Task: estimate the DFT (r2SCAN) result for Ru₈GeSi₇ (space group P4/mmm).
Answer: density of states within about 0.4 eV of the Fermi level 0.150 states/eV per atom

Task: estimate the optB88-vdW result for Na₄LiI₅ (100) (space group Immm) (t_film = 8.9 Å).
Answer: electron affinity 2.1 eV

Q: What does BEEF-vdW give for the point defect Gaᵢ× in Ga₆Al₂N₅P₃ (space group Cm) (relative to the pure elements, supercell of 32 atoms) (remark: doubtful: it includes the strain energy of another functional's geometry)?
A: The formation energy is 4.7 eV.

Q: What does HSE06@PBE give for LiF?
A: The computed band gap is 11.6 eV.
In experiments on LiF (Fm-3m), the band gap is 13.6 eV (direct, at zone centre).

Q: What does DFT (PBEsol) give for a neutral Al vacancy (site 3 of 3) in Ga3Al3N5As (space group P3m1) (48-atom cell, from the pure elements) (remark: doubtful)?
A: The formation energy is -1.6 eV.

Task: estimate the SG4 result for the (100) surface of SrMg2PtGe (space group I4mm) (6.6 Å film).
Answer: surface energy 1.1 J/m2

Task: estimate the MACE-MPA-0 (machine-learned potential) result for the point defect Ti(Ta) in Ta₂Co (space group I4/mcm) (on 1 of 16 sublattice sites).
Answer: substitution energy 0.0 eV

Q: What does DFT (r2SCAN) give for the point defect Ta(Ga)× in TaPt₆Ga (space group P4/mmm) (relative to the pure elements, supercell of 32 atoms)?
A: The formation energy is 0.1 eV.

Q: What does DD-r2SCANH give for Sn₂TiO₄ (space group P4₂/mbc)?
A: The computed widest gap near the Fermi level is 2.195 eV and the computed gap between filled and empty levels is 2.195 eV.
Experimentally, Sn2TiO4 (P42/mbc) has an optical gap of 1.5 eV (roughly, the onset of the photovoltage, at an unstated temperature, by surface photovoltage spectroscopy, on a powder).

Task: estimate the DFT (PBEsol) result for CaPd₂Sb (110) (space group Pnma) (t_film = 7.8 Å).
Answer: density of states within about 0.2 eV of the Fermi level 0.582 states/eV per atom

Q: What does DFT (r2SCAN) give for the point defect Bi(Si) in Cu₂ZnSiS₄ (space group Pmn2₁) (on 1 of 4 sublattice sites)?
A: The net spin moment of the cell is 0.999 μB and the largest spin moment on one atom is 0.124 μB.

Task: estimate the DFT (LDA) result for willemite-II Si₃N₄.
Answer: computed widest gap near the Fermi level 3.955 eV and computed gap between filled and empty levels 3.955 eV
In the lab, Si3N4 (amorphous) shows a band gap of 5.0 eV (298 K).

Q: What does hybrid DFT (HSE06) give for the point defect V(Cu)× (site 2 of 2) in SrNiCu₂ (space group R3m) (relative to the pure elements, supercell of 32 atoms) (remark: doubtful: it includes the strain energy of another functional's geometry)?
A: The formation energy is 0.7 eV.

Q: What does hybrid DFT (HSE06) give for MgPt2Ni (space group I4/mmm) (remark: doubtful: it includes the strain energy of another functional's geometry)?
A: The formation energy is -0.7 eV/atom.

Q: What does DFT (r2SCAN) give for TiTaAlN (space group P6̄m2)?
A: The lattice constant a is 2.987 Å and the lattice constant c is 13.90 Å.

Q: What does rVV10 give for In substituting for W (site 2 of 2) in TaNbW2Se8 (space group P3m1) (1 in 8)?
A: The density of states within about 0.4 eV of the Fermi level is 0.541 states/eV per atom.

Q: What does hybrid DFT (HSE06) give for YTiF₆ (001) (space group Fm3̄m) (t_film = 4.1 Å)?
A: The net magnetic moment is 0.1 μB/atom.

Q: What does EAM (force field) give for Zr₄FeAg (space group P4/mcc) (remark: doubtful: it relaxed to a cell whose proportions differ from the given one's by over 8%; without LO-TO splitting)?
A: The highest zone-center phonon frequency is 254 cm-1.

Task: estimate the hybrid DFT (HSE06) result for Co₃CuAl₄ (110) (space group P2/m) (t_film = 6.9 Å).
Answer: density of states within about 0.2 eV of the Fermi level 0.256 states/eV per atom

Q: What does GW (G₀W₀@r2SCAN) give for the point defect Cd(Mg) in layered hexagonal MgMoN₂ (on 1 of 8 sublattice sites)?
A: The computed widest gap near the Fermi level is 1.255 eV and the computed gap between filled and empty levels is 1.255 eV.

Q: What does DFT (LDA) give for CeTiGe (space group P4/nmm)?
A: The net magnetic moment is 0.0 μB/atom.

Q: What does DFT (r2SCAN) give for the point defect Alᵢ× in La₃AgAl₃Ge₂ (space group P31m) (relative to the pure elements, supercell of 27 atoms)?
A: The formation energy is 2.5 eV.

Task: estimate the DFT (PBEsol) result for BaTiH₄ (112̄0) (space group R3̄m) (t_film = 3.4 Å).
Answer: density of states within about 0.2 eV of the Fermi level 0.622 states/eV per atom

Q: What does r2SCAN+D4 give for CdZn₂SeTe₂ (100) (space group I4̄m2) (t_film = 10.7 Å)?
A: The electron affinity is 3.7 eV.

Task: estimate the DFT (r2SCAN) result for RhPtGe (110) (space group F4̄3m) (t_film = 10.1 Å).
Answer: mean distance to the nearest neighbour 2.461 Å, distance between the film's outermost nuclei 8.231 Å and shortest distance between two atoms 2.412 Å

Q: What does DFT (r2SCAN) give for CdSnS₂ (112̄0) (space group P6₃mc) (t_film = 9.9 Å)?
A: The ionization energy is 5.5 eV.

Q: What does DFT (PBEsol) give for RhCoNiAl (space group I4̄m2)?
A: The density of states within about 0.4 eV of the Fermi level is 1.118 states/eV per atom, the spin polarisation near the Fermi level is -39.97 % and the largest spin moment on one atom is 1.268 μB.

Task: estimate the DFT (PBEsol) result for Ca₂HfO₄ (space group Pbam).
Answer: shear modulus (Hill average) 73.41 GPa, Young's modulus (Hill average) 186.3 GPa, Poisson's ratio (Hill average) 0.269, longitudinal speed of sound in a polycrystal 6.274 km/s, transverse speed of sound in a polycrystal 3.528 km/s and elastic Debye temperature 497.4 K

Q: What does DFT (PBEsol) give for Sc₂BiO₂ (space group I4/mmm) (remark: without LO-TO splitting)?
A: The highest zone-center phonon frequency is 586 cm-1.

Q: What does DFT (r2SCAN) give for HfNb₄N₅ (space group I4/m)?
A: The formation energy is -1.4 eV/atom.

Q: What does HISS give for the (110) surface of Rh2NiGe (space group Fm-3m) (4.2 Å film) (remark: doubtful: the cells may be in different spin or electronic states, so their differences needn't come from the stated change)?
A: The density of states within about 0.2 eV of the Fermi level is 0.246 states/eV per atom, the spin polarisation near the Fermi level is 21.04 % and the largest spin moment on one atom is 1.503 μB.

Q: What does GAM give for a neutral Ir-on-Y antisite in Y3Ir2In4 (space group P-6) (27-atom cell, from the pure elements) (remark: doubtful: it includes the strain energy of another functional's geometry)?
A: The formation energy is 2.8 eV.